Calculated properties

Q: What does r²SCAN give for K₂PtI₄ (potassium platinum iodide) [P4/mmm]?
A: The formation energy is -1.04 eV per atom.

Task: estimate the GGA-PBE result for Ni₉Se₆S₂ [Fm3̄m].
Answer: formation energy -0.31 eV per atom

Task: estimate the r2SCAN+U result for CoSbO4 [P2/c].
Answer: formation energy -1.42 eV per atom

Task: estimate the r²SCAN result for the Rh-Al compound Rh₆Al₇ [R3̄m].
Answer: formation energy -1.08 eV per atom

Task: estimate the r2SCAN+D4 result for SbAs₃Se₆ [P1].
Answer: formation energy -0.17 eV per atom

Q: What does r²SCAN give for GdGaH (gadolinium gallium hydride) [Cmcm]?
A: The formation energy is -0.71 eV per atom.

Q: What does r2SCAN+rVV10 give for CoMn3Te4 [I-42m]?
A: The formation energy is -0.39 eV per atom.

Task: estimate the r2SCAN+rVV10 result for Cu3O4 [C2/m].
Answer: formation energy -0.62 eV per atom

Q: What does r²SCAN give for NaNbS₂ (sodium niobium sulfide) [P6₃/mmc]?
A: The formation energy is -1.43 eV per atom.

Q: What does r²SCAN give for PdCr₂O₄ (palladium chromium oxide) [P1̄]?
A: The formation energy is -1.81 eV per atom.

Q: What does r²SCAN give for MgFe₂As₂ (magnesium iron arsenide) [P2₁/m]?
A: The formation energy is -0.26 eV per atom.

Task: estimate the PBE+U result for MnV₂O₆ (manganese vanadium oxide) [I4/mmm].
Answer: formation energy -2.37 eV per atom
When MnV2O6 (C2/m) is measured, the formation enthalpy is -477.9 kcal/mol (powder, 298.15 K, from the elements, solution calorimetry).

Q: What does r²SCAN give for Cs₂Bi₄S₇ (cesium bismuth sulfide) [C2/m]?
A: The formation energy is -0.70 eV per atom.

Q: What does r²SCAN give for LiCoO₂ (lithium cobalt oxide) [I4̄2d]?
A: The formation energy is -1.56 eV per atom.
In the lab, LiCoO2 (R-3m) shows a formation enthalpy of -678.1 kJ/mol (powder, 298 K, high-temperature oxide melt drop solution calorimetry).

Q: What does r²SCAN give for ZrIrP (zirconium iridium phosphide) [Pnma]?
A: The formation energy is -1.26 eV per atom.

Q: What does GGA-PBE give for Eu₈O₉Br₂ [P3̄m1]?
A: The formation energy is -2.73 eV per atom.

Q: What does HSE06+D3 give for NaSbTe₂ [R3̄m]?
A: The formation energy is -0.51 eV per atom.

Task: estimate the r²SCAN result for Yb₃TlC (ytterbium thallium carbide) [Pm3̄m].
Answer: formation energy -0.33 eV per atom

Q: What does r²SCAN give for the Sc-Ir-Cu compound Sc₂IrCu [Fm3̄m]?
A: The formation energy is -0.74 eV per atom.

Task: estimate the GGA-PBE result for K₂As₃ (potassium arsenide) [Fmmm].
Answer: formation energy -0.42 eV per atom

Q: What does r2SCAN+rVV10 give for SrI2-type CaCl₂?
A: The formation energy is -2.81 eV per atom.
When CaCl2 (Pnnm) is measured, the formation enthalpy is -795.1 kJ/mol (298 K, Kubaschewski thermochemical tables).

Q: What does r²SCAN give for ordered ThTe₂.₅Se₀.₅ [Pmmn]?
A: The formation energy is -1.25 eV per atom.

Q: What does r2SCAN+rVV10 give for KSnBr5 [R32]?
A: The formation energy is -1.09 eV per atom.

Task: estimate the HSE result for Na₂CO₃ [P6̄2m].
Answer: formation energy -1.76 eV per atom
In experiments on Na2CO3 (C2/m), the formation enthalpy is -1131 kJ/mol (298 K).